DFT results

1. NdVZn5 [Pnma]: GGA-PBE volume per atom 17.4 Å³/atom
2. BaCoCO2 [P4/mmm]: CHGNet 0.3.0 (machine-learned potential) volume per atom 13.1 Å³/atom
3. Ni6InSi6 [P6/mmm]: GGA-PBE volume per atom 12.7 Å³/atom
4. 2H-SiC [P63mc], -0.75% uniaxial strain along [11-20]: PET-OMat-S (machine-learned potential) volume per atom 10.4 Å³/atom; vs observed: unstrained SiC (P63mc): volume 10.34 Å³/atom (diffraction)